crystal	space group	case	theory	remark	E_vac − E_CBM [eV]	measured
AgCd2GaSe2S2(010)	Cm	AgCd2GaSe2S2 termination above AgCd2GaSe2S2, from the bulk band edges	r2SCAN+rVV10	-	5.17	-
LaB3O6	C2/c	(010) surface, ending in 2 B over 2 O, from the bulk band edges	r²SCAN	-	1.94	-
orthorhombic Fe2Mo3O12(100)	-	O termination above O and MoO, from the bulk band edges	HSE	-	5.48	-
Ba3CaPdO6(10-11)	R-3c	O termination above BaCa, from the bulk band edges	HSE	-	0.89	-
AgCuAl2S4(103)	I-42m	a half layer of Ag termination above S, from the bulk band edges	r²SCAN	-	3.59	-
cubic InAs(100)	F-43m	a half layer of In termination above As, from the bulk band edges	HSE	-	4.44	InAs (F-43m): electron affinity = 4.9 eV
vacancy-ordered double perovskite Rb2PdBr6(111)	-	RbBr3 termination above Pd, from the bulk band edges	HSE	-	5.50	-
β-NaFeO2-type MgSiN2(110)	-	MgN termination above Mg, from the bulk band edges	r²SCAN	-	0.39	-
Mn(H2PO4)2·2H2O(11-1)	P21/c	H termination above a half layer of O, O, H, P, H, H2O, O, a half layer of O, H, H, O, O and O, from the bulk band edges	r2SCAN+U+rVV10	-	1.29	-
LaFeAsO	P4/nmm	(113) surface, ending in 0.5 As (out of Fe2As2) over La, from the bulk band edges	r²SCAN	-	2.76	-
HgCd2S3(100)	Cmc21	HgS termination above CdS, from the bulk band edges	r2SCAN+rVV10	-	4.60	-
Sr2CaBN3	P4/mmm	(110) surface, ending in Sr2CaBN3 over Sr2CaBN3, from the bulk band edges	HSE	-	0.94	-
Cu2CdSnSeS3(010)	Cm	CuS termination above CuS, from the bulk band edges	r²SCAN	-	5.45	-
ZnCN2(310)	I-42d	Zn termination above N, from the bulk band edges	HSE	-	1.95	-
CuMnVO4(111)	Cmcm	a half layer of Mn termination above O, from the bulk band edges	HSE	-	3.79	-
Sr4Zn3F14(10-10)	P-62m	Zn termination above 2 F, from the bulk band edges	HSE	-	1.39	-
Ba2RuOF6	Cc	(010) surface, ending in F over F and Ba, from the bulk band edges	HSE	-	5.55	-
YAl3Cl12	P3112	(10-12) surface, ending in Cl over 2 Cl, from the bulk band edges	r2SCAN+rVV10	-	3.85	-
MgBeS2(102)	I-42d	S termination above Mg2Be2S2, from the bulk band edges	HSE	-	2.86	-
CdIn2S4(310)	Fd-3m	a half layer of InS2 termination above S, from the bulk band edges	HSE	-	4.78	-
LuCu2O4	I41/a	(101) surface, ending in O over LuO, from the bulk band edges	HSE	-	4.69	-
Ba2Sc2O5	C2/c	(10-1) surface, ending in ScO over O, from the bulk band edges	r²SCAN	-	1.63	-
BaFe2(P2O7)F2(100)	Pmmn	a half layer of Fe termination above 2 O, from the bulk band edges	r2SCAN+U	-	1.83	-
layered perovskite RbLaNb2O7(010)	Imma	a half layer of Rb termination above O, from the bulk band edges	r²SCAN	-	2.35	-
Sm3MnGaS7(11-20)	P63	Sm termination above SmS2, from the bulk band edges	HSE	4f levels left out	1.81	-
BaIrSbO6(10-10)	P312	a half layer of BaO2 termination above Ir, from the bulk band edges	HSE	-	3.83	-
CsOH·3H2O(100)	P21/c	a half layer of H termination above a half layer of O, a half layer of H and 2 H, from the bulk band edges	r2SCAN+rVV10	-	1.46	-
Y2Se3	Fddd	(010) surface, ending in Y2Se3 over Y2Se3, from the bulk band edges	r2SCAN+rVV10	-	3.94	-
Ag2GaAlSe4(101)	I-4	Se termination above Ga, from the bulk band edges	HSE	-	4.36	-
KAs4O6(N3)	P6/mmm	(0001) face, a half layer of K termination above 3 O, from the bulk band edges	r²SCAN	-	1.58	-
Sr3Ga2P4	C2/c	(101) surface, ending in Ga over P, from the bulk band edges	r²SCAN	-	2.24	-
cubic antiperovskite Ca3GeO(210)	-	a half layer of CaGe termination above Ca2O, from the bulk band edges	r²SCAN	-	2.41	-